Calculated properties

Compound, Space group, Case, Method, Result, observed
InNbO4, "C2/m, #12", "(001) facet, slab: large", r2SCAN meta-GGA, adsorption energy of H2O by r2SCAN -0.64 eV; adsorption energy of NH3 by r2SCAN -0.77 eV; adsorption energy of H2O less that of NH3 by r2SCAN 0.14 eV, -
LaTe3, "Cmcm, #63", -, rev-vdW-DF2, calculated band gap 0.00 eV, "band gap = 0 eV (a metal, no gap)"